DFT results

With HSEsol, we obtain for rutile-type CoF2 (remark: in its own antiferromagnetic order) a net magnetic moment μ of 0.00 μB per atom.
Calculations on gadolinium gallium garnet (Gd3Ga5O12) with RPBE (remark: in its own antiferromagnetic order) yield a net magnetic moment μ of 0.00 μB per atom.
With revPBE, we obtain for Mn2O3 [Pbca] (remark: in its own antiferromagnetic order) a net magnetic moment μ of 0.00 μB per atom.
With PBE0, we obtain for C40 VSi2 [P6422] a net magnetic moment μ of 0.08 μB per atom.
With PBE+U, we obtain for FeAl2O4 [Fd-3m] (remark: in its own antiferromagnetic order) a net magnetic moment μ of 0.00 μB per atom.
With vdW-DF-cx, we obtain for CrSb2 [Pnnm] (remark: in its own antiferromagnetic order) a net magnetic moment μ of 0.00 μB per atom. Experiment gives CrSb2 (I4/mcm) a saturation moment per atom of 0.4 μB (saturation moment).
With PBE0, we obtain for L12-ordered CoPt3 a net magnetic moment μ of 0.85 μB per atom. Measurements on it find a saturation moment per atom of 0.61 μB.
With r²SCAN0, we obtain for alpha-Ta a net magnetic moment μ of 0.11 μB per atom.